Q: What does vdW-DF2 give for BaV6O11 (P63/mmc, No. 194)?
A: The formation energy per atom is -2.8 eV per atom.

Q: What does optB86b-vdW give for CdI2-type cobalt bromide?
A: The formation energy per atom is -0.3 eV per atom.
Measurements on CoBr2 (P-3m1) find a formation enthalpy of -55.5 kcal/mol (298 K).

Task: estimate the MS2 result for chalcopyrite ZnGeP2 (I-42d).
Answer: formation energy per atom -0.2 eV per atom
As measured, ZnGeP2 (I-42d) has a formation enthalpy of -96.7 kJ/mol, or -0.251 eV/atom.

Q: What does SCAN give for NbPt3 (P21/m, No. 11)?
A: The formation energy per atom is -0.8 eV per atom.

Task: estimate the r2SCAN meta-GGA result for ZnB12O14(OH)10 (P21/c, No. 14).
Answer: formation energy per atom -2.1 eV per atom

Q: What does r2SCAN meta-GGA give for PdCrO2 (R-3m, No. 166)?
A: The formation energy per atom is -1.7 eV per atom.

Q: What does optB88-vdW give for D022 VNi3 (I4/mmm, No. 139)?
A: The formation energy per atom is -0.3 eV per atom.

Q: What does r2SCAN meta-GGA give for C54-titanium disilicide?
A: The formation energy per atom is -0.5 eV per atom.
Experiment gives it a formation enthalpy of -171 kJ/mol (solute-solvent drop calorimetry).

Task: estimate the HSE06 hybrid DFT result for Cu3Au-type ScPt3.
Answer: formation energy per atom -1.2 eV per atom
Experiment gives ScPt3 (Pm-3m) a formation enthalpy of -380 kJ/mol, or -0.98 eV/atom.

Q: What does BEEF-vdW give for Heusler Ni2NbGa (Fm-3m, No. 225)?
A: The formation energy per atom is -0.3 eV per atom.

Q: What does revPBE+D3 give for β-triniobium octabromide?
A: The formation energy per atom is -0.9 eV per atom.

Task: estimate the r2SCAN+rVV10, corrected for spin-orbit coupling result for Hf3Ge2 (P4/mbm).
Answer: formation energy per atom -0.8 eV per atom

Task: estimate the PBE+D3 result for A15 Cr3Ga (Pm-3n).
Answer: formation energy per atom -0.1 eV per atom
In experiments on Cr3Ga (Pm-3n), the formation enthalpy is -47.2 kJ/mol (powder, 298 K, direct synthesis calorimetry).

Task: estimate the BEEF-vdW result for Tl4Nb2S11 (P-1, No. 2).
Answer: formation energy per atom -0.6 eV per atom

Q: What does PBE+D3 give for W5B21 (P63/m, No. 176)?
A: The formation energy per atom is -0.2 eV per atom.

Q: What does r2SCAN+rVV10 give for CsSbSe2 (P21/c)?
A: The formation energy per atom is -0.8 eV per atom.

Task: estimate the r2SCANh result for L21 Rh2CuSn.
Answer: formation energy per atom -0.5 eV per atom

Task: estimate the DFT (PBEsol) result for tolbachite (cupric chloride).
Answer: formation energy per atom -0.6 eV per atom
In the lab, it shows a formation enthalpy of -220.1 kJ/mol (298 K).

Q: What does r2SCAN meta-GGA give for AlB2-type thorium disilicide?
A: The formation energy per atom is -0.6 eV per atom.
When it is measured, the formation enthalpy is -0.6015 eV/atom (hexagonal, 298 K).

Q: What does MACE-MPA-0 (a learned potential that was trained on PBE), at its own relaxed structure and not DFT's give for B4C (boron carbide) (Cm, No. 8)?
A: The formation energy per atom is 0.0 eV per atom.
In experiments on B4C (R-3m), the formation enthalpy is -71.1 kJ/mol (298.15 K).

Task: estimate the r2SCAN+D4 result for TiFe (Pm-3m, No. 221).
Answer: formation energy per atom -0.2 eV per atom
In the lab, TiFe (Pm-3m) shows a formation enthalpy of -45 kJ/mol, or -0.233 eV per atom (at 298 K, by solution calorimetry).

Q: What does r2SCAN+D4 give for K2SO4 (Pnma)?
A: The formation energy per atom is -2.1 eV per atom.
Experiment gives it a formation enthalpy of -1437.8 kJ/mol, or -2.1288 eV/atom (arcanite, 298 K).

Task: estimate the r2SCAN meta-GGA result for K3Ta2AsSe11 (Cc, No. 9).
Answer: formation energy per atom -0.9 eV per atom

Task: estimate the PBE+D3 result for YbAgGe (P-62m, No. 189).
Answer: formation energy per atom -0.6 eV per atom

Q: What does revPBE+D3 give for PbO (P4/nmm)?
A: The formation energy per atom is -1.1 eV per atom.
Experiment gives PbO (P4/nmm) a formation enthalpy of -219 kJ/mol (litharge, 298 K).

Task: estimate the DFT (PBEsol) result for GdAlO3 perovskite (Pnma).
Answer: formation energy per atom -3.4 eV per atom
Experiment gives GdAlO3 (Pnma) a formation enthalpy of -1785 kJ/mol (perovskite, 298 K).

Task: estimate the r2SCAN+D4 result for V6O13 (hexavanadium tridecaoxide) (C2/m, No. 12).
Answer: formation energy per atom -2.6 eV per atom
As measured, it has a formation enthalpy of -4456 kJ/mol (298 K).

Task: estimate the r2SCAN+rVV10 result for yellow-phase CsSnI3 (Pnma).
Answer: formation energy per atom -1.1 eV per atom

Q: What does r2SCAN+U give for Ca3Cr2Si3O12 (Ia-3d, No. 230)?
A: The formation energy per atom is -3.1 eV per atom.
In experiments on Ca3Cr2Si3O12 (Ia-3d), the formation enthalpy is -6034.6 kJ/mol, or -3.1272 eV/atom (uvarovite, 298 K).

Q: What does PBE0 give for K2Ce(PO4)2 (I41/amd, No. 141)?
A: The formation energy per atom is -2.7 eV per atom.

Task: estimate the RPA result for rutile manganese difluoride (P42/mnm, No. 136) (geometry optimized at the r²SCAN+U level) (remark: from α-Mn and F₂ molecules).
Answer: formation energy per atom -2.9 eV per atom
Experimentally, MnF2 (P42/mnm) has a formation enthalpy of -190 kcal/mol (298 K).

Q: What does SCAN give for CePt (Cmcm)?
A: The formation energy per atom is -1.3 eV per atom.
Experiment gives it a formation enthalpy of -207.6 kJ/mol (298 K, high temperature calorimetry).